{"formula": "trigonal Ni3CoSiGe", "sg": "P3m1", "xc": "MACE-MPA-0 (machine-learned potential)", "average volume per atom [Å³/atom]": 11}
{"formula": "ZrTiPd2Cu2Al2", "sg": "P-4m2", "case": "+2.25% uniaxial strain along [001], other dimensions held", "xc": "HSE", "computed band gap Eg [eV]": 0.0}
{"formula": "Zr4TiN5", "sg": "C2/m", "xc": "SevenNet-0 (machine-learned potential)", "remark": "without LO-TO splitting", "maximum zone-center phonon frequency (no LO-TO splitting) [1/cm]": 475}
{"formula": "orthorhombic FeSi2", "case": "-2% biaxial strain in the (010) plane", "experimental value": "unstrained FeSi2 (Cmce): volume = 12.54 Å³/atom (diffraction)", "xc": "r²SCAN", "average volume per atom [Å³/atom]": 12}
{"formula": "orthorhombic PbAg6Mg5", "sg": "Immm", "xc": "LDA", "density of states within about 0.4 eV of the Fermi energy [states/eV per atom]": 0.279}
{"formula": "tetragonal NiPt4Fe5", "sg": "P4/mmm", "case": "-0.75% uniaxial strain along [001]", "xc": "HSE12s", "density of states within about 0.2 eV of the Fermi energy [states/eV per atom]": 0.402, "spin polarization ratio near the Fermi energy [%]": -48.20, "maximum local spin moment [μ_B]": 3.557}
{"formula": "monoclinic SnZn2O4", "sg": "C2/m", "xc": "MACE-MPA-0 (machine-learned potential)", "ΔHf [eV/atom]": -1.7}
{"formula": "monoclinic RuCo4Pd3", "sg": "Cm", "xc": "PET-OMat-S (machine-learned potential)", "Voigt–Reuss–Hill shear modulus [GPa]": 76.05, "Young's modulus E in the Hill approximation [GPa]": 192.2, "polycrystalline Poisson's ratio ν (Hill average)": 0.263, "longitudinal sound velocity vl (polycrystalline) [km/s]": 4.764, "polycrystalline transverse sound velocity [km/s]": 2.700, "elastic Debye temperature θD [K]": 379.6}